First-principles data

LAK predicts that the lithium copper titanium sulfide LiCu₃TiS₄ (space group P-43m) has a formation energy from the elements of -1.01 eV/atom.
PBE0 gives orthorhombic Ta₃N₅ a computed energy band gap of 2.96 eV.
QSGW with the vertex gives cubic perovskite CsCaCl₃ (geometry: r2SCAN-rVV10) a computed minimum direct band gap of 9.10 eV.
r2SCANh gives Na₃Li(SO₄)₂·6H₂O (space group R3c) a polycrystalline shear modulus G of 16.3 GPa, an orientation-averaged Young's modulus of 42.2 GPa, a Poisson's ratio of a randomly oriented polycrystal of 0.295, a C11 of 58.2 GPa, a C12 of 23.8 GPa and a C13 of 21.4 GPa.
rev-vdW-DF2 predicts that CuAl2-type Fe₂B has an atomic volume of 8.8 Å3/atom. In the lab, it shows a volume of 9.24 Å³/atom (diffraction).
vdW-DF3-opt2 gives AlTi4N3 (space group P63/mmc) a formation energy from the elements of -1.65 eV/atom.
r2SCAN+D3 gives the lanthanum boride LaB₆ (space group Pm-3m) a bulk modulus B0 of 184 GPa. When it is measured, the bulk modulus is 170 GPa (200 K, from elastic constants).
LDA predicts that cubic Dy₂O₃ (remark: 4f levels left out) has a computed minimum direct band gap of 4.00 eV. When it is measured, the band gap is 4.9 eV (optical edge).
rVV10 gives Li₂EuGeS₄ (space group I-42m) an a of 6.551 angstrom and a cell length c of 7.702 angstrom. In experiments on Li2EuGeS4 (I-42m), a = 6.545, c = 7.696 Å (tetragonal, 173 K).
LDA gives Ba2GdNbO6 (space group I4/m) (remark: of the electrons alone, at long wavelengths) a refr. index of 2.25 and a birefringence magnitude of 0.0278.
HSE06+D3 predicts that Ca₄GdO(BO₃)₃ (space group Cm) has a static relative permittivity of 9.9. Measurements on Ca4GdO(BO3)3 (Cm) find a static permittivity of 9.4 (along a, capacitance at 100 kHz).
PBE0 gives antifluorite K₂S a computed energy band gap of 4.00 eV.
HSE06+D3 predicts that orthorhombic GeS₂ has a formation energy from the elements of -0.39 eV/atom. Measurements on GeS2 (P21/c) find a formation enthalpy of -125 kJ/mol (at 298 K, by fluorine bomb calorimetry).
GGA-PBE gives Ba₂Cu₃O₄Cl₂ (space group I4/mmm) an a of 5.542 angstrom and a cell length c of 14.446 angstrom. Experiment gives it a = 5.517, c = 13.808 Å (diffraction).
rev-vdW-DF2 gives Cs₂In₂(Te₄O₁₀)(TeO₃)₂ (space group P-1) a formation energy from the elements of -1.37 eV/atom.
GGA-PBEsol predicts that Heusler Cu₂MnIn has an atomic volume of 14.1 Å3/atom. In the lab, it shows a volume of 14.80 Å³/atom (diffraction).
r2SCAN-L predicts that the rhodium silicide Rh₂Si (space group Pnma) has an a of 5.555 angstrom, a cell length b of 3.939 angstrom and a cell length c of 7.359 angstrom. In the lab, it shows a = 5.41, b = 3.93, c = 7.38 Å (X-ray diffraction, on the paper's own axes).
OFR2 predicts that Ag₈GeS₆ (space group Pna2₁) (remark: it relaxed far from the starting structure) has a formation energy from the elements of -0.17 eV/atom. When it is measured, the formation enthalpy is -288 kJ/mol (at 298 K, by electromotive force measurements).
MS2 gives phenacite-type Li₂MoO₄ a formation energy from the elements of -2.19 eV/atom. Measurements on it find a formation enthalpy of -363.36 kcal/mol (298 K).
SCAN predicts that hcp Hf has a bulk modulus B0 of 113 GPa. As measured, it has a bulk modulus of 109 GPa (300 K).
HSEsol predicts that nickelphosphide (Ni₃P) has a polycrystalline shear modulus G of 80.5 GPa, an orientation-averaged Young's modulus of 216 GPa, a Poisson's ratio of a randomly oriented polycrystal of 0.339, a C11 of 314 GPa, a C12 of 189 GPa and a C13 of 167 GPa.
PBE+D3 gives chalcopyrite CuGaSe₂ a bulk modulus B0 of 68 GPa. Experiment gives it a bulk modulus of 71 GPa (chalcopyrite).
LDA gives the gallium nitride GaN a highest Γ-point phonon frequency including LO-TO splitting of 736 cm^-1. In experiments on it, the zone-centre LO phonon is 741 cm⁻¹ (E1, Raman).
HSE06 with spin-orbit coupling predicts that TlAsSe₂ (space group P2₁/c) (geometry: r2SCAN-rVV10) has a computed energy band gap of 1.41 eV.